Crystal & Symmetry & Case & Theory & Remark & Result & lab value \\
\hline
CuGeO$_{3}$ & P2$_{1}$/c & - & r2SCAN+U, with HSE06's ε∞ & - & total (electronic + ionic) dielectric constant 11.1 & - \\
Sr$_{2}$Ta$_{2}$O$_{7}$ & C2/m & - & hybrid DFT (HSE06) & - & calculated band gap E$_{g}$ 6.13 eV & Sr2Ta2O7 (Cmcm): band gap = 4.6 eV (powder) \\
Ag2ZnSiS4 & Pc & - & DFT (r2SCAN) & - & magnetic moment per atom 0.00 Bohr magnetons per atom & - \\
ScHf3N & Pmn21 & (001) surface & DFT (r2SCAN) & - & surface energy σ 2.06 J m-2 & - \\
Fe$_{5}$Al$_{2}$B & I4/mcm & - & r2SCAN, for the best-conducting or the mean polarisation & above a zero of ε1 at 5.12 eV that is too damped to count & lowest plasmon excitation energy (polarization-averaged or polarized along the best-conducting direction) 19.93 eV & - \\
VMo$_{5}$B$_{4}$ & P4/m & (201) facet & DFT (r2SCAN) & - & workfunction 4.66 eV & - \\
Li$_{2}$CdSnS$_{4}$ & Pmn2$_{1}$ & - & DFT (r2SCAN) & - & elastic shear modulus 16 GPa; Young modulus 43 GPa & - \\
Li$_{2}$BaI$_{4}$ & Cccm & - & DFT (r2SCAN) & - & elastic shear modulus 8 GPa; Young modulus 21 GPa & - \\
In$_{2}$SnSe & I$\bar{4}$2d & - & Boltzmann equation in r2SCAN+rVV10 & - & off-diagonal fraction κ$_{OD}$/κ$_{L}$ at 300 K (BTE, r2SCAN) 2.80 %; r2SCAN Boltzmann-equation mean phonon linewidth relative to frequency at 300 K 2.10 % & - \\
Ca$_{2}$Ge$_{3}$O$_{8}$ & C2/m & - & DFT (r2SCAN) & - & total (electronic + ionic) dielectric constant 10.3 & - \\
Li$_{3}$BiS$_{3}$ & P$\bar{3}$1m & - & DFT (r2SCAN) & without LO-TO splitting & top zone-centre optical mode 414 cm⁻¹ & - \\
Zr$_{5}$Si$_{3}$B & P6$_{3}$/mcm & - & DFT (r2SCAN) & - & volume per atom 17.5 Å3/atom & - \\
Bi$_{2}$In$_{2}$Se$_{5}$ & P$\bar{3}$m1 & - & r2SCAN+rVV10 & - & volume per atom 29.4 Å3/atom & - \\
C14 ScFe$_{2}$ & - & - & DFT (r2SCAN) & - & volume per atom 14.6 Å3/atom & ScFe2 (Fd-3m): volume = 14.53 Å³/atom (diffraction) \\
PdTe$_{5}$ & P2/m & (011) facet & r2SCAN+rVV10 & - & workfunction 4.80 eV & - \\
hexagonal MnSb & - & (20$\bar{2}$1) facet & DFT (r2SCAN) & - & workfunction 4.36 eV & - \\
K$_{3}$AsS$_{3}$ & P2$_{1}$3 & - & hybrid DFT (HSE06) & - & calculated smallest direct gap 3.62 eV; calculated electronic band gap E$_{g}$ with SOC included 3.57 eV; calculated density 2.26 g cm⁻³; E$_{compound}$ − E$_{competing}$ phases -55 meV atom⁻¹ & - \\
SrPt2As2 & P21/c & (001) surface & r2SCAN+rVV10 & - & surface energy σ 0.88 J m-2 & - \\
YMg$_{30}$NiO$_{32}$ & P4/mmm & - & r2SCAN+U & - & volume per atom 9.5 Å3/atom & - \\
TbFe6Ge6 & Immm & - & DFT (r2SCAN) & 4f moments left out & max. atomic moment 2.55 μB; magnetisation μ$_{0M}$ 0.00 T; Fermi-level spin polarization magnitude 0.00 %; FM stabilisation energy against the most favourable competing order -5 meV per magnetic atom & - \\
BaH2 & Pnma & - & DFT (r2SCAN) & - & ΔH$_{f}$ -0.64 eV per atom & formation enthalpy = -177 kJ/mol (298 K) \\
Ba$_{2}$MnS$_{3}$ & Pnma & temperature: 300 & Boltzmann equation in PBEsol & without scattering by spins & average lattice thermal conductivity at 300 K from the Boltzmann transport equation (PBEsol) 2.16 W/(m·K); phonon thermal conductivity κ$_{ph}$ in the direction where it is lowest, from the Boltzmann equation with the PBEsol functional at 300 K 1.67 W/(m·K); κ$_{L}$,max/κ$_{L}$,min at 300 K from the PBEsol phonon BTE 1.78 & - \\
scheelite LuVO$_{4}$ & - & - & DFT (r2SCAN) & - & volume per atom 11.3 Å3/atom & LuVO4 (I41/amd): volume = 12.80 Å³/atom (298 K, diffraction) \\
ordered Cd$_{0.2}$Zn$_{0.8}$Se$_{0.8}$S$_{0.2}$ & Imm2 & temperature: 300 & DFT (PBEsol) & - & c-axis lattice thermal conductivity at 300 K (BTE, PBEsol) 9.90 W/(m·K) & - \\
scheelite-type SrMoO4 & I41/a & - & r2SCAN+rVV10 & - & volume per atom 14.4 Å3/atom & volume = 14.59 Å³/atom (diffraction) \\
Ta$_{5}$Si$_{3}$N & P6$_{3}$/mcm & - & DFT (PBEsol) & - & elastic shear modulus 133 GPa; Young modulus 337 GPa & - \\
CuMg$_{2}$AlSe$_{4}$ & Pmn2$_{1}$ & - & r2SCAN+rVV10 & - & ΔH$_{f}$ -1.08 eV per atom & - \\
LiCo(PO$_{4}$)(OH) & P$\bar{1}$ & - & r2SCAN+U & - & calculated density 3.72 g cm⁻³; E$_{compound}$ − E$_{competing}$ phases 5 meV atom⁻¹ & - \\
GeF$_{4}$ & I$\bar{4}$3m & - & r2SCAN+rVV10 & - & volume per atom 14.6 Å3/atom & volume = 16.50 Å³/atom (diffraction) \\
ordered AuGa$_{0.5}$Al$_{0.5}$O$_{2}$ & P$\bar{3}$m1 & - & DFT (r2SCAN) & - & max. principal κ$_{L}$ (300 K, BTE, r2SCAN) 27.05 W/(m·K); r2SCAN isotope effect P = (κ$_{pure}$ − κ$_{nat}$)/κ$_{nat}$ on the lattice thermal conductivity at 300 K 0.49 % & - \\
Cu$_{2}$SnTe$_{3}$ & Imm2 & - & r2SCAN+rVV10 & - & bulk modulus B 54 GPa & - \\
La$_{3}$Mo$_{2}$O$_{10}$ & P1 & - & r2SCAN+U & without scattering by spins & a-axis lattice thermal conductivity κ$_{lat}$ at 300 K (r2SCAN+U, phonon BTE) 2.60 W/(m·K); r2SCAN+U phonon thermal conductivity in the b direction at 300 K from the Boltzmann transport equation 2.25 W/(m·K); r²SCAN+U Boltzmann transport lattice thermal conductivity κ$_{lat}$ along [001] at 300 K 2.16 W/(m·K); r2SCAN+U Boltzmann-transport lattice thermal conductivity κ$_{l}$ along the highest-κ direction at 300 K 2.65 W/(m·K); orientation-averaged κ$_{ph}$ at 300 K with all elements monoisotopic (Boltzmann transport, r2SCAN with a Hubbard U correction) 2.28 W/(m·K) & - \\